Simulation summary

Crystal, Space group, Case, experiment, Method, Remark, Result
Ge2S3Se, Pm, -, -, rev-vdW-DF2, -, atomic volume 21 Å³ per atom
ZrMoTiTe6, R3, -, -, DFT-HSE06, -, calculated VBM–CBM gap 0.0 eV
LaLuO3, P-6m2, -, -, DFT-PBEsol, -, atomic volume 20 Å³ per atom
Ba2Ge, Fm-3m, -, -, PET-OMAD-S (machine-learned potential), -, Voigt–Reuss–Hill shear modulus 13.51 GPa; modulus of elasticity (Hill average) 33.63 GPa; C11 52.22 GPa; C12 6.74 GPa; C44 9.41 GPa; maximum zone-centre vibrational frequency of the computational cell 114.9 cm^-1
Ga6NP4As, R3, -, -, GFN1-xTB (tight binding), -, atomic volume 21 Å³ per atom
AlB2-type TaB2, P6/mmm, -3% uniaxial strain along [11-20], "unstrained TaB2 (AlB2 type, P6/mmm): a = 3.078, c = 3.265 Å; unstrained TaB2 (hexagonal, P6/mmm): density 12.54 g/cm³ (theoretical density)", DFT-r2SCAN, -, unit cell dimension a 3.068 Å; unit-cell parameter c 3.357 Å; density 12.49 g/cm³; mean nearest-neighbor separation 1.969 Å; distance from boron to the closest atom in its first coordination shell 1.743 Å; d_max from B to its first coordination shell 1.786 Å
RbTe, Pbam, on the lattice of CsTe, -, revPBE0, -, calculated direct band gap 2.414 eV
ZrCu2Ga, P63/mmc, -, -, DFT-HSE06, -, density of states N(E) averaged over approximately E_F ± 0.2 eV 0.320 states/eV per atom
CuAl2PS2, I-4m2, -, -, PET-OMat-S (machine-learned potential), -, "minimum optical phonon frequency ω_min at the Γ point (imaginary modes negative) 84.66 cm^-1; lattice thermal conductivity at 300 K, averaged over x, y and z 7.643 W/m·K; lattice thermal conductivity perpendicular to the c axis at 300 K 9.287 W/m·K; κ_ph ∥ c at 300 K 4.354 W/m·K; mean phonon thermal conductivity κ_ph at 300 K, excluding phonon-isotope scattering 7.677 W/m·K"
ZnHgTeSe, Cm, -, -, DFT-PBEsol, without LO-TO splitting, maximum zone-center phonon frequency (no LO-TO splitting) 205 cm^-1
HfTiSe2Te2, P3m1, on the lattice of HfZrSe2Te2, -, r2SCAN+rVV10, -, mean nearest-neighbor separation 2.706 Å; ⟨d⟩ from the Ti site to its 6 NNs 2.710 Å
As2O3, P31c, at 5 GPa, As2O3 (P21/c) at ambient pressure: volume 15.74 Å³/atom (diffraction), DFT-PBEsol, -, atomic volume 12 Å³ per atom